When Zn2CrS4 in C2/m is calculated with r2SCAN+rVV10, the volume is 18.9 Å³/atom.

We ran r2SCAN+rVV10 on Rb3SeS2 in Immm and found that its volume is 37.9 Å³/atom.

We ran r2SCAN+U+rVV10 on CoInF7 in P1 and found that its volume is 13.7 Å³/atom.

We ran r2SCAN+rVV10 on Sr2SnWO6 in P-1 and found that its volume is 14.7 Å³/atom.

When Ge5C2F2 in P-3m1 is calculated with r2SCAN+rVV10, the volume is 15.1 Å³/atom.

We ran DFT-r2SCAN on BF3 in P21/c and found that its volume is 13.7 Å³/atom. Experimentally, BF3 (P-1) has a volume of 14.54 Å³/atom (diffraction).

We ran DFT-r2SCAN on MoRh8 in P-6m2 and found that its volume is 13.9 Å³/atom.

We ran DFT-r2SCAN on LiCrN2 in I-42d and found that its volume is 11.0 Å³/atom.

When AlWO5 in P-3 is calculated with r2SCAN+rVV10, the volume is 10.8 Å³/atom.

We ran DFT-r2SCAN on Li4FeNbSi2O9(O2) in Pm and found that its volume is 10.6 Å³/atom.

When Cu5MoO4 in P-1 is calculated with DFT-r2SCAN, the volume is 11.3 Å³/atom.

When Mn4PbAs2 in R-3m is calculated with DFT-r2SCAN, the volume is 19.7 Å³/atom.

We ran DFT-r2SCAN on La2MnCo17Ge4Si4 in Fmmm and found that its volume is 12.9 Å³/atom.

We ran r2SCAN+rVV10 on Ba6Ca3SiSb2N2 in P-3m1 and found that its volume is 30.5 Å³/atom.

We ran r2SCAN+rVV10 on XeBr2 in P21/c and found that its volume is 41.8 Å³/atom.

When Ir2S3 in Pbcn is calculated with r2SCAN+rVV10, the volume is 15.7 Å³/atom.

When Cu15Fe3Sc16AlTiO38N in Cm is calculated with r2SCAN+U, the volume is 12.3 Å³/atom.

We ran DFT-r2SCAN on In2MoO3 in P3 and found that its volume is 15.6 Å³/atom.

When GeN in C2/m is calculated with DFT-r2SCAN, the volume is 13.7 Å³/atom.

We ran r2SCAN+rVV10 on BiAlSe2F4 in P21/c and found that its volume is 17.2 Å³/atom.

When FeTa2Te6 in P4/mmm is calculated with r2SCAN+rVV10, the volume is 25.5 Å³/atom.

We ran DFT-r2SCAN on Cu2MoO4(O2) in P2/c and found that its volume is 13.4 Å³/atom.

When MgMn2N2 in P42/nmc is calculated with DFT-r2SCAN, the volume is 12.2 Å³/atom.

We ran DFT-r2SCAN on Nd2PdPb in Pnma and found that its volume is 28.7 Å³/atom.

We ran r2SCAN+U+rVV10 on CoSbF6 in P-1 and found that its volume is 14.1 Å³/atom.

When Sr3ScInSb4 in Pnnm is calculated with DFT-HSE06, the volume is 33.4 Å³/atom.

When Bi2PdHfO6 in Pmna is calculated with r2SCAN+rVV10, the volume is 13.5 Å³/atom.

When Ni2Be17 in R-3m is calculated with DFT-r2SCAN, the volume is 8.2 Å³/atom.

When indium(II) sulfide in I4/mmm is calculated with r2SCAN+rVV10, the volume is 22.0 Å³/atom. As measured, InS (Pnnm) has a volume of 23.29 Å³/atom (diffraction).

We ran r2SCAN+rVV10 on Mn2VS3 in Pmmn and found that its volume is 16.4 Å³/atom.

We ran DFT-r2SCAN on Sc2TiMnRh2 in P-3m1 and found that its volume is 16.4 Å³/atom.

We ran DFT-r2SCAN on SrZr3CS5 in Pbam and found that its volume is 20.6 Å³/atom.